Calculated properties

## intermetallic Ag6Cu (R-3)
EAM (force field) results
volume: 16 Å³/atom

## B19 WIr (Pmma), +2.4% uniaxial strain along [001]
r2SCAN meta-GGA results
volume: 15 Å³/atom
experiment: unstrained WIr (Pmma): volume = 14.78 Å³/atom (diffraction)